Calculated properties

Within PBE, monoclinic HfTi₂ (C2/m) (-2.4% uniaxial strain along [001]) is found to have an average volume per atom of 19 Å³/atom.

rhombohedral Li₂CuMn₃O₈ (R3m) was studied in PBEsol, where its average volume per atom equals 10 Å³/atom.

In3B5N8 (P3m1) was studied in PBE+D3(BJ), where its average volume per atom equals 11 Å³/atom.

Within PBE+D3(BJ), In2Ga6Se5S3 (P3m1) (at 0.5 GPa) is found to have an average volume per atom of 24 Å³/atom.

InAl4P3As2 (R3m) (+1.6% biaxial strain in the (0001) plane) was studied in PET-OMat-S (machine-learned potential), where its average volume per atom equals 24 Å³/atom.

Within MACE-MPA-0 (machine-learned potential), tetragonal Li₂SrTaNbO₇ (P4/mmm) is found to have an average volume per atom of 12 Å³/atom.

Within PBE+D4+U, tetragonal Zn₃S₂Se (I4̄m2) is found to have an average volume per atom of 20 Å³/atom.

Fe7Co (Im-3m) was studied in LAK, where its average volume per atom equals 12 Å³/atom.

Within PBE+U, Tl2CoFeF7 (Imma) is found to have an average volume per atom of 16 Å³/atom.

tetragonal Li₂PbNP (P4/mmm) was studied in PET-OMat-S (machine-learned potential), where its average volume per atom equals 16 Å³/atom.

FeB-type titanium monosilicide (Pnma) was studied in r2SCAN, where its average volume per atom equals 15 Å³/atom.

Within PBE, antifluorite dilithium telluride (+2.25% uniaxial strain along [001]) is found to have an average volume per atom of 23 Å³/atom. When unstrained Li2Te (Fm-3m) is measured, the volume is 22.93 Å³/atom (diffraction).

Within PBE+D3(BJ), orthorhombic chromium(VI) oxide (CrO₃) (Ama2) is found to have an average volume per atom of 15 Å³/atom. Experimentally, it has a volume of 14.71 Å³/atom (diffraction).

trigonal ordered FeSe₀.₅Te₀.₅ (P3̄m1) was studied in PET-OMat-S (machine-learned potential), where its average volume per atom equals 18 Å³/atom.

orthorhombic ordered W₀.₅Mo₀.₅ (Cmme) (-1.5% biaxial strain in the (001) plane) was studied in PBE, where its average volume per atom equals 16 Å³/atom.

Within PET-MAD-S 1.6 (machine-learned potential), rhombohedral Sc₄In₃N₇ (R3̄m) (R-3m order with 29% unlike pairs) is found to have an average volume per atom of 12 Å³/atom.

Within r2SCAN+D3(BJ), trigonal HfSSe (P3̄m1) is found to have an average volume per atom of 24 Å³/atom.

orthorhombic RuOS (Pmn2₁) (-0.8% biaxial strain in the (001) plane) was studied in PBEsol, where its average volume per atom equals 12 Å³/atom.

Within r2SCAN+rVV10, BeBrCl (Pbam) (-1% uniaxial strain along [001]) is found to have an average volume per atom of 24 Å³/atom.

AuAlSSe (Pmm2) was studied in optB88-vdW, where its average volume per atom equals 22 Å³/atom.

orthorhombic titania (TiO₂) (Pnma) (+1.5% biaxial strain in the (001) plane) was studied in PBE, where its average volume per atom equals 17 Å³/atom. Measurements on unstrained TiO2 (P42/mnm) find a volume of 10.39 Å³/atom (diffraction).

tetragonal ordered CuCoAs₀.₅Sb₀.₅ (P4mm) was studied in SevenNet-l3i5 (machine-learned potential), where its average volume per atom equals 14 Å³/atom.

Within PBEsol, alpha-lanthanum carbide (+1.6% uniaxial strain along [001]) is found to have an average volume per atom of 17 Å³/atom. Measurements on unstrained LaC2 (I4/mmm) find a volume of 16.95 Å³/atom (diffraction).

B2 PdMg was studied in PBEsol, where its average volume per atom equals 16 Å³/atom. In the lab, it shows a volume of 15.78 Å³/atom (diffraction).